We ran r2SCAN+rVV10 on interstitial F in Hf2Te3 in R-3 and found that its binding energy Eb of one inserted F atom is 2.96 eV, its relaxation volume of one F interstitial is 13.9 Å3 and its ΔM_tot of the cell on adding one F atom is 0.00 μB. When cubic ordered Hg0.25Cd0.75Te in P-43m is calculated with r2SCAN+rVV10, the calculated Eg^dir is 0.71 eV. Measurements on Hg0.25Cd0.75Te (alloy, F-43m) find an optical gap of 1.15 eV (film, electrodeposited as x = 0.72, annealed at 300 C with Hg loss, optical absorption). We ran r2SCAN+rVV10 on monoclinic ordered In0.125Al0.875N in Cm and found that its shear modulus of elasticity is 116 GPa and its elastic modulus is 292 GPa. When orthorhombic V5Ge4 in P212121 is calculated with r2SCAN, the magnetic moment per atom is 0.0 μB/atom. When orthorhombic NbTiB3 in Cmcm is calculated with r2SCAN, the shear modulus of elasticity is 235 GPa and the elastic modulus is 546 GPa. When Li2VSiO5 in P4/nmm is calculated with r2SCANh (remark: the magnetic order is undecided), the site magnetic moment (max.) is 0.71 μB, the volume magnetization μ0M is 0.00 T and the FM stabilisation energy against the most favourable competing order is -1 meV per magnetic atom. Experimentally, it has an ordered moment of 0.55 μB (powder, for V, 1.5 K, polarised neutron diffraction). We ran HSE06 on tetragonal AlInCu2Se4 in I-4 and found that its calculated band gap is 1.5 eV. We ran r2SCAN on trigonal BiMg3Sb in P3m1 and found that its cell volume per atom is 27 Å^3/atom. When Ta3Fe3AlSi5 in Immm is calculated with r2SCAN, the bulk modulus is 199 GPa. We ran r2SCAN on monoclinic Nb7CoLi24O32 in Cm and found that its shear modulus of elasticity is 63 GPa and its elastic modulus is 157 GPa. We ran r2SCAN+rVV10 on rhombohedral TiSnB2O6 in R-3 and found that its magnetic moment per atom is 0.0 μB/atom. When the (110) surface of B2 FeRh in Pm-3m is calculated with r2SCAN, the ΔE_ads of undissociated H2O at the r²SCAN level is -0.55 eV.